Simulation summary

r²SCAN0 run on Zr₂TiS₃Se₃ [#146], -0.5% [11-20] uniaxial strain finished: calculated band gap E_g = 1.85 eV
r²SCAN-L run on body-centered cubic Li finished: calculated band gap E_g = 0.00 eV; vs observed: band gap 0 eV (bcc, a metal, no gap)
HSE06 run on Zr₂V₃Cr [#166] finished: calculated band gap E_g = 0.00 eV
HSE06 run on wurtzite ZnSe [P63mc], +3% uniaxial strain along [11-20] finished: calculated band gap E_g = 2.26 eV; vs observed: unstrained ZnSe (wurtzite, P63mc): band gap 2.8 eV
LC-ωPBE run on Ag₂GeS₃ [#36], -2.4% [010] uniaxial strain finished: calculated band gap E_g = 6.90 eV; vs observed: unstrained Ag2GeS3 (Cmc21): band gap 1.98 eV (optical absorption edge)
r2SCAN run on Cd₂SnHg₃Te₆ [#8] finished: calculated band gap E_g = 0.00 eV
HSEsol run on V₂MoSe₄Te₂ [#187] finished: calculated band gap E_g = 0.00 eV
HSE06 run on MoCo4Al5 [P4/mmm], -1.2% biaxial strain in the (001) plane finished: calculated band gap E_g = 0.00 eV
HSE06+D3 run on Ga₆Al₂Se₅S₃ [#156] finished: calculated band gap E_g = 1.89 eV
HSE06 run on 15R-SiC [R3m], +1.6% uniaxial strain along [1-100] finished: calculated band gap E_g = 2.76 eV; vs observed: unstrained SiC (15R, R3m): band gap 2.99 eV (indirect)
PBEsol run on Ti₂Ag [#63] finished: calculated band gap E_g = 0.00 eV
AM05 run on Pt2CoNiAl4 [P4mm] finished: calculated band gap E_g = 0.00 eV
evGW0@r²SCAN run on LaHBrI [#164], in the YHBrI lattice finished: calculated band gap E_g = 5.50 eV
PBEsol run on Mn2FeGe [P4/mmm] finished: calculated band gap E_g = 0.00 eV
HSE06 run on SrPbCr₂O₈ [#119], in the SrCaCr₂O₈ lattice finished: calculated band gap E_g = 3.49 eV
PBEsol run on BaPtGe [#198], biaxial ε_∥ = -2%, (001) plane finished: calculated band gap E_g = 0.00 eV
HSE06 run on Zr₂O [#136] finished: calculated band gap E_g = 0.00 eV
HSEsol run on C8H8ClNO6 [P-1], at 6 GPa finished: calculated band gap E_g = 3.10 eV
HSE06 run on Sc₂CrCo₃ [#166] finished: calculated band gap E_g = 0.00 eV
PBEsol run on BaPbTiNbO₆ [#139], at 4.5 GPa finished: calculated band gap E_g = 0.00 eV
r²SCAN+D3(BJ) run on C₈H₉NTe [#2] finished: calculated band gap E_g = 1.81 eV
HSE06 run on TaPd₂Cu [#139] finished: calculated band gap E_g = 0.00 eV
LDA run on MnNbZn4 [F-43m] finished: calculated band gap E_g = 0.00 eV
HSE06 run on PdIn₂ [#225] finished: calculated band gap E_g = 0.00 eV
HSE06 run on tetragonal scheelite BiVO₄ finished: calculated band gap E_g = 3.26 eV
r2SCAN run on Sr₈Sn₃GeP₈ [#1], in the Ba₈Sn₃GeP₈ lattice finished: calculated band gap E_g = 0.73 eV
HSE06 run on ZrPtSe₄ [#10] finished: calculated band gap E_g = 0.60 eV
CAM-B3LYP run on C₂H₄FNS [#2], at 1 GPa finished: calculated band gap E_g = 7.02 eV
evGW0@PBEsol run on Pb₃CdS₄ [#215] finished: calculated band gap E_g = 1.46 eV
r²SCAN+SOC run on In₂GaS [#63], biaxial ε_∥ = -3%, (010) plane finished: calculated band gap E_g = 0.00 eV
r²SCANh run on SnPt2S4Se2 [P3m1], +0.75% biaxial strain in the (0001) plane finished: calculated band gap E_g = 1.25 eV
HISS+SOC run on HfPo [#225] finished: calculated band gap E_g = 0.00 eV